Simulation summary

CoPd5I2 in I4/mmm, sheet, 1 layer
functional: DFT (LDA)
calculated band-gap energy: 0.00 eV

aluminum arsenide
functional: GW (G0W0@PBE)
calculated band-gap energy: 1.94 eV
expt.: band gap 2.1 eV (zinc blende, photoresponse of surface barrier contact)

Ga₃As₂Sb(112̄0) surface in P3m1, No. 156, 4.2 Å thick
functional: DFT-PBE
calculated band-gap energy: 1.29 eV

wurtzite InN in P63mc, (10-10) surface, 6.2 Å film
functional: DFT-PBE
calculated band-gap energy: 0.64 eV
expt.: bulk InN (P63mc): band gap 0.7 eV (300 K, direct)

Cd₂HgS₂Se(112̄0) surface in P3m1, No. 156, 8.6 Å thick
functional: DFT-PBE
calculated band-gap energy: 1.21 eV

ScGaAl₂O₆ (scandium gallium aluminum oxide) in R3, No. 146
functional: GW (G0W0@PBE)
calculated band-gap energy: 7.05 eV

ordered PbSe₀.₅S₀.₅ in P4/mmm, No. 123
functional: GW (G0W0@PBE)
calculated band-gap energy: 0.46 eV
expt.: PbSe0.5S0.5 (alloy, Fm-3m): band gap 0.33 eV (300 K)

ordered Mg₀.₂Cd₀.₈S₀.₈Te₀.₂(100) surface in I4̄m2, No. 119, 8.6 Å thick
functional: hybrid DFT (HSE06)
calculated band-gap energy: 1.95 eV

ThCr2Si2-type BaPd₂As₂
functional: DFT (LDA)
calculated band-gap energy: 0.00 eV
expt.: band gap 0 eV (a metal, no gap)

rhombohedral molybdenum(IV) sulfide
functional: HSE06@PBE
calculated band-gap energy: 1.24 eV

Mo₃Fe₃Ge₂ (molybdenum iron germanide) in Pmmm, No. 47
functional: DFT-PBEsol
calculated band-gap energy: 0.00 eV

Sc₂GeHfO₇(010) surface in Cm, No. 8, 8.8 Å thick
functional: BLYP
calculated band-gap energy: 3.88 eV